- L12 Ni3Mn: PBE V/N 11.3 Å^3/atom [measured: volume 11.60 Å³/atom (diffraction)]
- rock-salt HfC (space group Fm-3m): revPBE V/N 12.7 Å^3/atom